Compound & Symmetry & Method & Volume [Å³/atom] & experiment \\
\hline
MgNiY & Pmma, #51 & DFT-r2SCAN & 20.4 & - \\
Ir2In2Ga & Ibam & DFT-r2SCAN & 18.1 & - \\
Ba₂MnSbSe₅ & Cmc2₁, #36 & r2SCAN+rVV10 & 29.0 & - \\
Ge₄Ir₂LaSr & Amm2, #38 & DFT-r2SCAN & 21.1 & - \\
AuCa₅ & Pnma, #62 & DFT-r2SCAN & 36.7 & - \\
HfRb₂Se₆U₂ & C2/m, #12 & r2SCAN+rVV10 & 32.2 & - \\
Li3SrFeN3 & R-3 & DFT-r2SCAN & 11.6 & - \\
Au₂SnU & I4/mmm, #139 & DFT-r2SCAN & 22.2 & Au2SnU (Fm-3m): volume = 21.10 Å³/atom (diffraction) \\
C₁₆H₁₅F₃N₂S & P1̄, #2 & r2SCAN+rVV10 & 9.6 & - \\
Cl₃I₄Ta₃Te & P3m1, #156 & r2SCAN+rVV10 & 29.2 & - \\
NaMn3I8 & R-3m & r2SCAN+U+rVV10 & 34.0 & - \\
Ag₃Fe₅O₁₀Se₄Sr₆ & C222, #21 & DFT-r2SCAN & 16.0 & - \\
Cr₂O₅P & C2/c, #15 & r2SCAN+U & 11.2 & - \\
NiRh₄V₃ & Pmma, #51 & DFT-r2SCAN & 13.1 & - \\
LaNb6Sn5 & R-3m & DFT-r2SCAN & 21.4 & - \\
Na₂Pb₃PuSe₆ & C2/m, #12 & r2SCAN+rVV10 & 27.2 & - \\
Au₄Ca₂InSi₃ & P4̄m2, #115 & DFT-r2SCAN & 20.0 & - \\
K3LuB24 & Amm2 & DFT-r2SCAN & 10.4 & - \\
YMg11Au & C2/m & DFT-r2SCAN & 22.4 & - \\
C₇H₇NO₄ & Pna2₁, #33 & r2SCAN+rVV10 & 9.2 & - \\
AgBr₈Fe₂ & C2/m, #12 & r2SCAN+U+rVV10 & 30.2 & - \\
Br₇Li₃Sr₂ & Cmc2₁, #36 & r2SCAN+rVV10 & 29.5 & - \\
AuZnZr₂ & I4/mmm, #139 & DFT-r2SCAN & 19.0 & - \\
Fe₂ScZr & Fm3̄m, #225 & DFT-r2SCAN & 16.4 & - \\